crystal & space group & case & expt. & theory & remark & result \\
\hline
AlNi2Ge2 & P3m1 & - & - & r2SCAN+rVV10 & - & calculated energy gap 0.00 eV \\
(NO)(PF6) & P1 & - & - & HSE06+D3 & - & calculated minimum direct band gap 4.77 eV; density ρ 2.61 g/cc; ΔE vs. competing phases -46 meV atom⁻¹ \\
In4AsSe & P-3m1 & - & - & r²SCAN & - & V/N 26.4 A^3/atom \\
Ga9Mn8Li8SbTe24 & I-4m2 & - & - & HSE06 & - & heat of formation -0.71 eV atom⁻¹ \\
rubidium tetrachlorocadmate & I4/mmm & - & - & HSE06 & - & calculated minimum direct band gap 5.07 eV; calculated E_g^SOC 4.56 eV \\
lithium oxide & Pnma & - & Li2O (Fm-3m): electronic permittivity = 2.68 (infrared reflectivity) & r²SCAN & - & electronic contribution to the dielectric constant from r2SCAN 2.87 \\
HgGa2SiP4 & I-4 & (102) surface & - & r²SCAN & - & surface energy σ 0.76 J/m^2 \\
TaZnCaN3 & Cc & - & - & r²SCAN & - & V/N 14.4 A^3/atom \\
chalcopyrite lithium gallium telluride & - & carriers: holes, per-atom: 0.1 & - & r²SCAN & - & r2SCAN T_c for p-type doping of 0.1 holes per atom 2.4 K; anisotropic T_c at a doping of 0.1 holes per atom (r2SCAN) 2.5 K; electron-phonon coupling strength calculated with r2SCAN at a hole concentration of 0.1 per atom 0.81; r2SCAN ω_ln for hole doping of 0.1 per atom 5.1 meV \\
MgBiCaSbO6 & P21 & - & - & HSE06 & - & calculated energy gap 4.84 eV \\
AlB2-type tantalum diboride & - & - & density = 12.38 g/cm³ & PBEsol & - & density ρ 12.42 g/cc; ΔE vs. competing phases 33 meV atom⁻¹; N(E_F) 0.32 per eV per atom \\
TaCu2AgTe4 & P-42m & temperature: 300 & - & r²SCAN & - & lattice thermal conductivity along the most conductive direction at 300 K (BTE, r2SCAN) 3.87 W m-1 K-1; r2SCAN-BTE orientationally averaged lattice thermal conductivity at 300 K in the isotopically pure limit 3.43 W m-1 K-1; 4-phonon to total scattering rate ratio for heat-carrying modes (phonon BTE, r2SCAN, 300 K) 10.6 %; phonon MFP at 50% of cumulative κ_L at 300 K from the Boltzmann transport equation with r2SCAN 90.5 nm; lattice contribution to the thermal conductivity along a at 300 K (Boltzmann transport, r2SCAN functional) 3.87 W m-1 K-1; lattice thermal cond. κ_latt ∥ b (T = 300 K, r2SCAN, Boltzmann eq.) 3.87 W m-1 K-1 \\
Ba3BO4F(100) & I4/mcm & - & - & r²SCAN & perhaps lowered by a distortion & surface energy σ 0.54 J/m^2 \\
Ti2PoO6 & C2 & - & - & HSE06 & without LO-TO splitting & maximum zone-center phonon frequency (no LO-TO splitting) 754 cm⁻¹ \\
Nb2Fe2Pb3BaO12 & Pmn21 & - & - & r2SCAN+U & - & density ρ 7.85 g/cc; ΔE vs. competing phases 16 meV atom⁻¹ \\
HfMg2N2 & P-3m1 & - & - & r2SCAN+rVV10 & - & net spin moment 0.00 μB per atom \\
In2TeO6 & P42/mnm & - & - & r²SCAN & - & density ρ 6.77 g/cc; ΔE vs. competing phases 24 meV atom⁻¹; cohesive energy per atom 4.24 eV atom⁻¹ \\
SnPt3O8 & P21/c & - & - & r2SCANh & - & calculated minimum direct band gap 1.78 eV; density ρ 10.52 g/cc; ΔE vs. competing phases 9 meV atom⁻¹ \\
ThLa3Si8 & P6/mmm & - & - & r²SCAN & - & density ρ 5.66 g/cc; ΔE vs. competing phases 30 meV atom⁻¹; cohesive energy per atom 5.25 eV atom⁻¹; N(E_F) 0.65 per eV per atom \\
ScCsP2Se6 & P312 & start: r²SCAN & - & G0W0 from r2SCAN & - & minimum direct gap from r²SCAN-based G₀W₀ 3.86 eV; offset of the smallest direct gap above the band gap in G0W0 starting from r2SCAN 0.09 eV \\
AlErCs2O4 & I-4 & - & - & PBE0 & - & electronic part of the relative permittivity (ε_el) 2.95; lowest zone-center optical phonon frequency 35 cm⁻¹; highest phonon frequency at Γ with the non-analytical term correction 801 cm⁻¹ \\
Mn4Sr7O13 & P21/c & - & - & r2SCAN+U & - & r2SCAN+U BTE phonon MFP at 50% thermal conductivity accumulation at 300 K 19.0 nm; four-phonon contribution to the total scattering rate of heat-carrying phonons at 300 K (BTE, r2SCAN+U) 8.2 % \\
SnMo5O8 & P21/c & (010) surface & - & r²SCAN & - & work function 5.21 eV \\
Zr2CN & Fd-3m & - & - & r²SCAN & - & net spin moment 0.00 μB per atom \\
BP3O6N2 & C2 & - & - & r²SCAN & - & calculated minimum direct band gap 6.84 eV \\
BiAgSeS & R3m & temperature: 300 & - & Boltzmann equation in PET-MAD, on a structure that the potential relaxed and DFT didn't & - & mean relative phonon linewidth at 300 K (BTE, machine-learning potential) 14.91 % \\
Be2ZnTe3 & I-4m2 & - & - & HSE06 & - & calculated minimum direct band gap 2.73 eV \\
NF3 & I23 & - & - & BSE on r2SCAN & - & X-ray linear dichroism (XLD) at the fluorine K edge 0.00 Mb; energy of the first F K-edge peak below the conduction band minimum (BSE) 8.9 eV \\
Zn2CdHgMg2As4(001) & I41cd & - & - & r²SCAN & - & surface energy σ 0.50 J/m^2 \\
Ga2ZnCuBa8N8 & C2/m & - & - & optB86b-vdW & - & density ρ 5.59 g/cc; ΔE vs. competing phases 42 meV atom⁻¹; N(E_F) 0.22 per eV per atom \\
Y3C6Te4 & P-3m1 & - & - & rev-vdW-DF2 & - & V/N 22.0 A^3/atom \\
Ga2NbLi & P4/mmm & - & - & PBEsol & - & calculated energy gap 0.00 eV \\